DFT results

* magnesium antimonide (Mg3Sb2) (P-3m1, #164): r2SCAN+D3(BJ) c33 90.98 GPa, c44 18.44 GPa, Poisson's ratio (Voigt–Reuss–Hill average) 0.307, longitudinal acoustic velocity (polycrystalline average) 4.340 km s⁻¹, vt (polycrystal) 2.291 km s⁻¹, Debye temperature ΘD from the average sound velocity 258.8 K [measured: longitudinal speed of sound = 3.794 km/s (polycrystal, resonant ultrasound spectroscopy), transverse speed of sound = 1.984 km/s (polycrystal, resonant ultrasound spectroscopy), Debye temperature = 241 K (single crystal, calorimetric, T^3 term of low-temperature heat capacity)]
* ScAl3O6 (R3, #146): PBEsol c33 355.3 GPa, c44 117.1 GPa, Poisson's ratio (Voigt–Reuss–Hill average) 0.268, longitudinal acoustic velocity (polycrystalline average) 9.750 km s⁻¹, vt (polycrystal) 5.486 km s⁻¹, Debye temperature ΘD from the average sound velocity 866.0 K
* Al2AsSb (P3m1, #156): revPBE c33 117.1 GPa, c44 26.54 GPa, Poisson's ratio (Voigt–Reuss–Hill average) 0.251, theoretical Vickers hardness (Hv, empirical model) 4.855 GPa, longitudinal acoustic velocity (polycrystalline average) 5.026 km s⁻¹, vt (polycrystal) 2.900 km s⁻¹
* CaMg2Bi2 (P-3m1): PBE+D3(BJ) c33 66.00 GPa, c44 27.51 GPa, Poisson's ratio (Voigt–Reuss–Hill average) 0.241, longitudinal acoustic velocity (polycrystalline average) 3.553 km s⁻¹, vt (polycrystal) 2.075 km s⁻¹, Debye temperature ΘD from the average sound velocity 222.6 K
* CdZnSe2 (P3m1, #156): PBEsol c33 109.7 GPa, c44 16.75 GPa, Poisson's ratio (Voigt–Reuss–Hill average) 0.344, longitudinal acoustic velocity (polycrystalline average) 3.863 km s⁻¹, vt (polycrystal) 1.885 km s⁻¹, Debye temperature ΘD from the average sound velocity 215.0 K
* Cd3S2Se (P3m1): PBE c33 82.98 GPa, c44 14.00 GPa, Poisson's ratio (Voigt–Reuss–Hill average) 0.354, longitudinal acoustic velocity (polycrystalline average) 3.852 km s⁻¹, vt (polycrystal) 1.831 km s⁻¹, Debye temperature ΘD from the average sound velocity 203.7 K
* Nb3Se4 (P63/m, #176): r2SCAN c33 170.0 GPa, c44 62.74 GPa, Poisson's ratio (Voigt–Reuss–Hill average) 0.249, longitudinal acoustic velocity (polycrystalline average) 4.647 km s⁻¹, vt (polycrystal) 2.686 km s⁻¹, Debye temperature ΘD from the average sound velocity 316.6 K
* wurtzite InP (P63mc): r2SCAN c33 135.6 GPa, c44 28.52 GPa
* W2Nb2Se7Te (P3m1, #156): GFN1-xTB (tight binding) c33 133.8 GPa, c44 9.09 GPa, Poisson's ratio (Voigt–Reuss–Hill average) 0.313
* wurtzite aluminium phosphide (P63mc, #186): PBE c33 168.8 GPa, c44 37.63 GPa, Poisson's ratio (Voigt–Reuss–Hill average) 0.266, theoretical Vickers hardness (Hv, empirical model) 6.898 GPa, longitudinal acoustic velocity (polycrystalline average) 7.884 km s⁻¹, vt (polycrystal) 4.451 km s⁻¹ [measured: AlP (zincblende, F-43m): Vickers hardness = 9.4 GPa]
* Zn2BiBr (R3m): LDA c33 42.30 GPa, c44 8.44 GPa
* PbSi2 (P3m1, #156): r2SCAN c33 126.2 GPa, c44 34.55 GPa, Poisson's ratio (Voigt–Reuss–Hill average) 0.238, longitudinal acoustic velocity (polycrystalline average) 4.435 km s⁻¹, vt (polycrystal) 2.599 km s⁻¹, Debye temperature ΘD from the average sound velocity 288.9 K